Crystal	Symmetry	Case	Functional	Result	measured
Li2 Rb2 S4 Zr1	#21	C222 ordered phase, 50% dissimilar pairs	optB88-vdW	calculated band gap Eg 2.87 eV	-
Zr2Ti3Si4	P21/c	-	PET-OMAD-S (machine-learned potential)	mean atomic volume 15.9 Å3/atom	-
C2H6O6	P21/c	at 3 GPa	HSE06+D3	c-axis lattice parameter 11.39 Å; mass per unit volume 2.014 g/cm^3; ⟨dNN⟩ 1.117 Å; shortest O–neighbor distance in the first coordination shell 1.003 Å; longest O bond length in the first coordination shell 1.370 Å; relative change in volume ΔV/V0 -9.574 %	C2H6O6 (P21/c): a = 6.121, c = 11.89 Å (298 K, powder X-ray diffraction, on the paper's own axes)
zinc hexafluorostannate	#148	-	PET-MAD-S 1.6 (machine-learned potential)	mean atomic volume 13.2 Å3/atom	volume 13.55 Å³/atom (diffraction)